r2SCAN+rVV10 run on K2AgGeBr6 (P21/c, No. 14) finished: average volume per atom = 29.4 Å^3/atom
r2SCAN meta-GGA run on Ni2Pd2Pt (Immm, No. 71) finished: average volume per atom = 13.4 Å^3/atom
r2SCAN meta-GGA run on HfNb4S8 (P63/mmc, No. 194) finished: average volume per atom = 19.1 Å^3/atom
r2SCAN meta-GGA run on EuSi(PO4)2 (C2/m) finished: average volume per atom = 11.7 Å^3/atom
r2SCAN meta-GGA run on YSc2Rh3 (P4/mmm, No. 123) finished: average volume per atom = 17.6 Å^3/atom
r2SCAN meta-GGA run on RaSnO3 (Pm-3m, No. 221) finished: average volume per atom = 14.6 Å^3/atom
r2SCAN+rVV10 run on phosphorus pentasulfide (C2/c, No. 15) finished: average volume per atom = 22.9 Å^3/atom
r2SCAN meta-GGA run on TlGaMo2O8 (P-3m1, No. 164) finished: average volume per atom = 17.0 Å^3/atom
r2SCAN+rVV10 run on delta-platinum dibismuthide finished: average volume per atom = 26.5 Å^3/atom [expt.: PtBi2 (Pa-3): volume = 25.09 Å³/atom (diffraction)]
r2SCAN+rVV10 run on Cs2PdBr2F2 (Pmm2, No. 25) finished: average volume per atom = 30.2 Å^3/atom
r2SCAN meta-GGA run on Y4Pd3Al16 (P4/mmm, No. 123) finished: average volume per atom = 18.4 Å^3/atom
r2SCAN+rVV10 run on C15H16N2O5 (P21, No. 4) finished: average volume per atom = 9.0 Å^3/atom
r2SCAN+rVV10 run on K2CeCdS4 (P2/m, No. 10) finished: average volume per atom = 25.4 Å^3/atom
r2SCAN+rVV10 run on C30H38N6O4 (P-1, No. 2) finished: average volume per atom = 8.5 Å^3/atom
r2SCAN meta-GGA run on Y2HfZrAs4 (P2/m) finished: average volume per atom = 22.1 Å^3/atom
r2SCAN meta-GGA run on Mg4Pt5Al (P4/mmm, No. 123) finished: average volume per atom = 15.3 Å^3/atom
r2SCAN+rVV10 run on Ba2DyPaS6 (P21/c, No. 14) finished: average volume per atom = 27.5 Å^3/atom
r2SCAN meta-GGA run on VMnCoGe (F-43m, No. 216) finished: average volume per atom = 11.9 Å^3/atom
r2SCAN meta-GGA run on Pt12AlSn3 (P4/mmm) finished: average volume per atom = 15.9 Å^3/atom
r2SCAN meta-GGA run on TiV6Al2 (C2/m, No. 12) finished: average volume per atom = 14.6 Å^3/atom
r2SCAN meta-GGA run on HfTi3Bi (C2/m, No. 12) finished: average volume per atom = 20.2 Å^3/atom
r2SCAN meta-GGA run on Ba2MgZn7 (P-4m2, No. 115) finished: average volume per atom = 22.9 Å^3/atom
r2SCAN+rVV10 run on La4SnBiSe2 (P2/m) finished: average volume per atom = 32.1 Å^3/atom
r2SCAN+rVV10 run on potassium diiodoaurate (R-3m, No. 166) finished: average volume per atom = 51.4 Å^3/atom
r2SCAN+rVV10 run on Cs3Sc2Br9 (P63/mmc) finished: average volume per atom = 34.1 Å^3/atom
r2SCAN+rVV10 run on SrSnI4 (C2/m) finished: average volume per atom = 43.0 Å^3/atom
r2SCAN meta-GGA run on LaNi2Ir3 (P6/mmm) finished: average volume per atom = 16.2 Å^3/atom
r2SCAN meta-GGA run on La8RuAu2C (P-1, No. 2) finished: average volume per atom = 30.3 Å^3/atom
r2SCAN meta-GGA run on WPt3 (Pmmn, No. 59) finished: average volume per atom = 15.2 Å^3/atom
r2SCAN+rVV10 run on C23H22O5 (P1, No. 1) finished: average volume per atom = 8.8 Å^3/atom
r2SCAN+rVV10 run on K3LaBi2Te6 (C2/m, No. 12) finished: average volume per atom = 37.1 Å^3/atom
r2SCAN meta-GGA run on SrZnF4 (P21/c, No. 14) finished: average volume per atom = 13.8 Å^3/atom [expt.: SrZnF4 (I41/a): volume = 14.42 Å³/atom (diffraction)]